DFT results

PBEsol predicts that zinc-blende GaP (space group F-43m) (at 3 GPa) has a volume of 19.4 Å³/atom. Measurements on GaP (F-43m) at ambient pressure find a volume of 20.24 Å³/atom (diffraction).
LDA predicts that GaAlSb2 (space group R3m) (-2.25% uniaxial strain along [0001]) has a volume of 27.7 Å³/atom.
PBE gives B2 HfPt (space group Pm-3m) a volume of 18.4 Å³/atom. In the lab, HfPt (Pm-3m) shows a volume of 16.85 Å³/atom (diffraction).
rigid-ion Morse (force field) predicts that BaO6SrZr2 (space group Pmm2) (uniaxial strain ε = +1.2% along [001]) (remark: doubtful) has a volume of 14.7 Å³/atom.